formula  symmetry  system  theory  remark  result  expt.
CdO2Zn  P-4m2  -  LDA  -  lowest Γ-point phonon frequency excluding acoustic modes (imaginary reported as negative) 94.50 cm^-1  -
CdI2  -  freestanding sheet  PBE  -  lowest Γ-point phonon frequency excluding acoustic modes (imaginary reported as negative) 44.72 cm^-1  -
Heusler MnNi2Sb  Fm-3m  -  PET-OMat-S (machine-learned potential)  -  lowest Γ-point phonon frequency excluding acoustic modes (imaginary reported as negative) 124.4 cm^-1  -
BRu6Si2  P-62m  -  SevenNet-0 (machine-learned potential)  -  lowest Γ-point phonon frequency excluding acoustic modes (imaginary reported as negative) 31.29 cm^-1  -
MoTi  Cmmm  -  PBE  -  lowest Γ-point phonon frequency excluding acoustic modes (imaginary reported as negative) 166.1 cm^-1  -
NbW  Cmmm  +1.5% uniaxial strain along [010], other dimensions held  PET-OMat-S (machine-learned potential)  -  lowest Γ-point phonon frequency excluding acoustic modes (imaginary reported as negative) 153.2 cm^-1  -
CuNiSe2  P3m1  -  PET-OMat-S (machine-learned potential)  -  lowest Γ-point phonon frequency excluding acoustic modes (imaginary reported as negative) 45.56 cm^-1  -
SnTiWTe6  Cm  -  PET-OMat-S (machine-learned potential)  -  lowest Γ-point phonon frequency excluding acoustic modes (imaginary reported as negative) 40.29 cm^-1  -
GaInN2  P3m1  -1% biaxial strain in the (0001) plane  PET-OMat-S (machine-learned potential)  -  lowest Γ-point phonon frequency excluding acoustic modes (imaginary reported as negative) 106.8 cm^-1  -
CaGeCS  Pmm2  -  PET-MAD-S 1.6 (machine-learned potential)  -  lowest Γ-point phonon frequency excluding acoustic modes (imaginary reported as negative) 88.12 cm^-1  -
ScTaC2  R-3m  -  PET-OMAD-S (machine-learned potential)  -  lowest Γ-point phonon frequency excluding acoustic modes (imaginary reported as negative) 192.9 cm^-1  -
orthorhombic tridymite (O2Si)  C2221  +2% biaxial strain in the (001) plane  BKS (force field)  -  lowest Γ-point phonon frequency excluding acoustic modes (imaginary reported as negative) 32.59 cm^-1  -
AlAsGaSb  P3m1  +1.8% shear strain between [1-100] and [0001]  PET-OMAD-S (machine-learned potential)  -  lowest Γ-point phonon frequency excluding acoustic modes (imaginary reported as negative) 49.57 cm^-1  -
CuIn2S2Sb  I-4m2  -  PBEsol  -  lowest Γ-point phonon frequency excluding acoustic modes (imaginary reported as negative) 32.03 cm^-1  -
Ge2SSe  Pmmn  -  PBE  -  lowest Γ-point phonon frequency excluding acoustic modes (imaginary reported as negative) -112.0 cm^-1  -
AsBa2O6Ta  Pmm2  -  MACE-MPA-0 (machine-learned potential)  -  lowest Γ-point phonon frequency excluding acoustic modes (imaginary reported as negative) -339.1 cm^-1  -
TiNiSi  F-43m  -3.6% biaxial strain in the (110) plane  PET-MAD-S 1.6 (machine-learned potential)  -  lowest Γ-point phonon frequency excluding acoustic modes (imaginary reported as negative) 324.1 cm^-1  -
3C-SiC  F-43m  -1.5% uniaxial strain along [001]  non-SCC DFTB (tight binding)  -  lowest Γ-point phonon frequency excluding acoustic modes (imaginary reported as negative) 778.9 cm^-1  -
hexagonal-diamond Ge  P63/mmc  -  AM05  -  lowest Γ-point phonon frequency excluding acoustic modes (imaginary reported as negative) 51.37 cm^-1  -
C2MoSi  P63mc  -  PET-MAD-S 1.6 (machine-learned potential)  -  lowest Γ-point phonon frequency excluding acoustic modes (imaginary reported as negative) 85.10 cm^-1  -
Al3Co  Pm-3m  -  r²SCAN  -  lowest Γ-point phonon frequency excluding acoustic modes (imaginary reported as negative) 161.5 cm^-1  -
Fe2MnNi3  C2/m  -  MEAM (force field)  -  lowest Γ-point phonon frequency excluding acoustic modes (imaginary reported as negative) 130.9 cm^-1  -
AsFe  P63/mmc  -  PBEsol  not the ground state  lowest Γ-point phonon frequency excluding acoustic modes (imaginary reported as negative) 181.8 cm^-1  -
O6Pb2TiZr  I4/m  -  PBEsol  -  lowest Γ-point phonon frequency excluding acoustic modes (imaginary reported as negative) -72.86 cm^-1; mean electronic dielectric constant ε_∞ 7.588; polarization-averaged long-wavelength refractive index 2.755; birefringence n_∥ − n_⊥ relative to the optic axis 0.022  PbZr0.5Ti0.5O3 (alloy, P4mm): refractive index 2.54 (film, ellipsometry at 633 nm); PbZr0.5Ti0.5O3 (perovskite, P4mm): electronic permittivity 5.64 (film, spectroscopic ellipsometry)